Computed values

tungsten tetraboride [Immm] by DFT (PBEsol) -> cell volume per atom 8 Å³ per atom [observed: WB4 (P63/mmc): volume = 7.42 Å³/atom (diffraction)]
Fe2Pt3Co3 [P-4m2] by PET-OMat-S (machine-learned potential) -> cell volume per atom 13 Å³ per atom
MgAg2 [Immm], -0.75% uniaxial strain along [001] by EAM (force field) (remark: doubtful: it relaxed to a cell whose proportions differ from the given one's by over 8%) -> cell volume per atom 19 Å³ per atom
ordered NiGe0.25Si0.75 [Pm] by DFT-LDA -> cell volume per atom 12 Å³ per atom
Li2MnV3O8 [R3m], -0.5% uniaxial strain parallel to [0001] by DFT (PBE) -> cell volume per atom 10 Å³ per atom
Si7Ge3Sn4 [R3m], at 3 gigapascals by GFN1-xTB (tight binding) -> cell volume per atom 24 Å³ per atom
YScGa2O6 [P21/c] by MACE-MPA-0 (machine-learned potential) -> cell volume per atom 12 Å³ per atom
YGa2 [P6/mmm], -3% uniaxial strain parallel to [0001] by DFT-LDA -> cell volume per atom 19 Å³ per atom [observed: unstrained YGa2 (P6/mmm): volume = 21.10 Å³/atom (diffraction)]
CdSnO2 [P4mm] by rev-vdW-DF2 -> cell volume per atom 17 Å³ per atom
h-boron nitride [P63/mmc], at 4 gigapascals by GFN1-xTB (tight binding) -> cell volume per atom 8 Å³ per atom [observed: BN (P63/mmc) at ambient pressure: volume = 9.04 Å³/atom (diffraction)]
nickel disilicide [Fm-3m], ε_biax = +2.4% in the (001) plane by MACE-MPA-0 (machine-learned potential) -> cell volume per atom 14 Å³ per atom [observed: unstrained NiSi2 (Fm-3m): volume = 13.17 Å³/atom (diffraction)]
AgIn2 [R3m], +1.5% uniaxial strain parallel to [11-20] by DFT (PBE) (remark: doubtful: the cells may differ in a second way, such as a distortion that only some of them made, so their differences needn't come from the stated change) -> cell volume per atom 24 Å³ per atom [observed: unstrained AgIn2 (I4/mcm): volume = 22.17 Å³/atom (diffraction)]
K2ZrMoO6 [P4/mmm], at 4 GPa by DFT (PBEsol) -> cell volume per atom 13 Å³ per atom
CoCu2Al [R-3m] by EAM (force field) -> cell volume per atom 13 Å³ per atom
SrLaSn2O6 [R32] by DFT (PBE) -> cell volume per atom 15 Å³ per atom
InVSe4 [P21/c], +0.5% uniaxial strain along [010] by DFT (PBEsol) -> cell volume per atom 21 Å³ per atom
PbMgS2 [R3m] by MACE-MPA-0 (machine-learned potential) -> cell volume per atom 29 Å³ per atom
InAlPAs [R3m], ε_biax = +1% in the (0001) plane by DFT (PBEsol) -> cell volume per atom 24 Å³ per atom
rock-salt barium monotelluride [Fm-3m], +1.2% uniaxial strain parallel to [001] by MACE-MPA-0 (machine-learned potential) -> cell volume per atom 45 Å³ per atom [observed: unstrained BaTe (Fm-3m): volume = 42.62 Å³/atom (diffraction)]
CuPt-ordered InP0.5As0.5 by DFT-LDA -> cell volume per atom 26 Å³ per atom
NiCuAl2 [P4/mmm], +3% uniaxial strain along [001] by r2SCAN meta-GGA -> cell volume per atom 12 Å³ per atom
Ge2CO2 [I-4m2], ε_biax = -2% in the (001) plane by PBE+D3(BJ) -> cell volume per atom 12 Å³ per atom
GdAl3BC2 [P63mc] by PBE+U -> cell volume per atom 14 Å³ per atom
Si3C2Sn [P3m1], at 4 GPa by rev-vdW-DF2 -> cell volume per atom 14 Å³ per atom